Computed values

skutterudite CoSb$_{3}$ / PBE+D3 / C33 202 GPa / C44 52.6 GPa / C66 52.6 GPa
filled skutterudite CeOs$_{4}$P$_{12}$ / B3LYP / cell volume per atom 16.1 Å³ per atom
γ-TiAl (space group P4/mmm) / revTPSS / net magnetization 0.00 μ_B/atom
Cr2AlC MAX phase (space group P63/mmc) / vdW-DF3-opt2 / incompressibility 183 GPa [observed: bulk modulus = 165 GPa (MAX phase)]
O'3-NaNiO$_{2}$ / HSE06+D3 / calculated energy gap 2.46 eV
bixbyite Sc$_{2}$O$_{3}$ / BEEF-vdW / lattice constant a 9.925 Å [observed: a = 9.854 Å (diffraction)]
cattierite (CoS$_{2}$) / vdW-DF3-opt2 / incompressibility 121 GPa [observed: bulk modulus = 118.3 GPa (cattierite, single crystal, isothermal, linear P-V fit to 3.6 GPa, static compression)]
KPb$_{2}$Cl$_{5}$ (space group P2$_{1}$/c, monoclinic) / r2SCAN (remark: it relaxed far from the starting structure) / isotropic shear modulus 12.1 GPa / polycrystalline elastic modulus E 31.2 GPa / aggregate Poisson's ratio 0.288 / C11 44.3 GPa / C12 17.8 GPa / C13 20.4 GPa [observed: shear modulus = 11 GPa (monoclinic, G44 component), Young's modulus = 29.9 GPa (single crystal, E1, along axis 1, approximate)]
KSb$_{5}$S$_{8}$ (space group Pc, monoclinic) / vdW-DF3-opt2 / cell volume per atom 25.4 Å³ per atom
zircon ErVO$_{4}$ / SCAN / isotropic shear modulus 56.5 GPa / polycrystalline elastic modulus E 151 GPa / aggregate Poisson's ratio 0.337 / C11 276 GPa / C12 59.5 GPa / C13 99.7 GPa [observed: C11 = 256.6 GPa (Brillouin scattering), C12 = 53 GPa (Brillouin scattering), C13 = 79 GPa (Brillouin scattering)]
bixbyite In$_{2}$O$_{3}$, structure from r2SCAN relaxation / r²SCAN with spin-orbit coupling, by independent particles and with the shift to HSE06's gap / high-frequency dielectric constant ε$_{∞}$ 3.96 [observed: electronic permittivity = 3.95]
geikielite (MgTiO$_{3}$) / PET-MAD (a learned potential that was trained on r²SCAN), at its own relaxed structure and not DFT's / cell volume per atom 10.2 Å³ per atom [observed: volume = 10.26 Å³/atom (diffraction)]